Simulation summary

C15 Cr₂Ti, -0.5% uniaxial strain along [111] by hybrid DFT (HSE06) -> computed bandgap 0.00 eV
t-ZrO₂, +2% biaxial strain in the (100) plane, other dimensions held by hybrid DFT (HSE06) -> computed bandgap 5.64 eV; vs experimental value: unstrained ZrO2 (tetragonal, P42/nmc): band gap 5.8 eV
HgGaAlSe₄ (mercury gallium aluminum selenide) (space group I4̄, No. 82) by hybrid DFT (HSE06) -> computed bandgap 2.25 eV
RuAlCl₆ (ruthenium aluminum chloride) (space group R3̄m, No. 166), -1% uniaxial strain along [0001] by hybrid DFT (HSE06) (remark: not the ground state) -> computed bandgap 2.20 eV
Mg₂Cu₃Si (magnesium copper silicide) (space group R3̄m, No. 166) by LDA (VWN) -> computed bandgap 0.00 eV
MoB₃ (molybdenum boride) (space group R3̄m, No. 166), +0.8% biaxial strain in the (0001) plane by LDA (VWN) -> computed bandgap 0.00 eV
ordered Sn₀.₅Ge₀.₅O (space group P4mm, No. 99), -3% biaxial strain in the (001) plane by r2SCAN+rVV10 -> computed bandgap 0.17 eV
BaCa₈As₆ (barium calcium arsenide) (space group R3̄, No. 148) by DFT (r2SCAN) -> computed bandgap 1.76 eV
ilmenite SnZnO₃ by hybrid DFT (HSE06) -> computed bandgap 3.42 eV; vs experimental value: optical gap 3.7 eV (at an unstated temperature, by optical absorption)
AlTlZnSe₃Te (space group P1, No. 1) by hybrid DFT (HSE06) -> computed bandgap 1.30 eV
GaBP₂ (space group P4̄m2, No. 115), +1.6% uniaxial strain along [100] by hybrid DFT (HSE06) -> computed bandgap 1.23 eV
LiAgAl2Se4 (space group I-42m), +3.6% shear strain between [110] and [001] by DFT (r2SCAN) -> computed bandgap 2.07 eV
GaAl3P2Sb2 (space group P-4m2), -1% uniaxial strain along [001] by DFT (PBEsol) -> computed bandgap 0.73 eV
La₆Al₃Ga₂Ge (lanthanum aluminum gallium germanide) (space group C2, No. 5) by hybrid DFT (HSE06) -> computed bandgap 0.00 eV
α-O, at 6 GPa by HSE06+D3 -> computed bandgap 3.19 eV
GaAgSSe (space group I2₁2₁2₁, No. 24) by GW (G0W0 from r2SCAN) -> computed bandgap 1.89 eV; vs experimental value: GaAgSSe (alloy, I-42d): band gap 2.33 eV (nanostructure, UV-vis absorption edge extrapolation)
intermetallic Ni₂AuSn₂ (space group P3m1, No. 156) by BLYP -> computed bandgap 0.00 eV
Pb₂MgSSe₂ (space group Cmc2₁, No. 36) by BLYP (remark: doubtful: it relaxed to a cell whose proportions differ from the given one's by over 8%) -> computed bandgap 1.67 eV
Ca₂PtO₄ (calcium platinum oxide) (space group Pbam, No. 55) by revM11 -> computed bandgap 8.43 eV
SbSBr (space group C2/m), at 8 GPa by HSE06+D3 -> computed bandgap 1.71 eV; vs experimental value: SbSBr (Pnma) at ambient pressure: optical gap 2.2 eV (approximate, light absorption)
CsAcSe2 (space group P63/mmc), +0.8% biaxial strain in the (11-20) plane by TPSS -> computed bandgap 2.60 eV
H₂ScBr₅ (space group P1, No. 1) by r2SCAN+rVV10 -> computed bandgap 3.14 eV
Cd₅HgO₆ (cadmium mercury oxide) (space group C2/m, No. 12) by hybrid DFT (HSE06) (remark: doubtful) -> computed bandgap 0.29 eV
BSe (space group R-3m), on the lattice of BS by DD-r2SCANH (remark: doubtful: a control may not isolate what it is meant to, or may not be quite as described) -> computed bandgap 2.90 eV
Y₂AsN (space group P4/mmm, No. 123), at 2.5 GPa by vdW-DF3-opt2 -> computed bandgap 0.00 eV
intermetallic AgInSn (space group Cm, No. 8) by optB86b-vdW -> computed bandgap 0.00 eV
V2IrRh5 (space group I4/mmm) by r2SCAN+rVV10 -> computed bandgap 0.00 eV
SbAu₃ (space group Pmmn, No. 59) by r2SCAN-L -> computed bandgap 0.00 eV
Ag3PO4 (space group P-3m1), +1% uniaxial strain along [11-20], other dimensions held by DD-PBE0 -> computed bandgap 2.39 eV
wurtzite CdSe (space group P63mc), +0.5% biaxial strain in the (10-10) plane by r2SCAN0 -> computed bandgap 2.45 eV; vs experimental value: unstrained CdSe (α, P63mc): band gap 1.74 eV (298 K)
intermetallic CaAuAl (space group P4/nmm, No. 129) by DFT (r2SCAN) -> computed bandgap 0.00 eV
LaNiSb (lanthanum nickel antimonide) (space group F4̄3m, No. 216) by WC -> computed bandgap 0.49 eV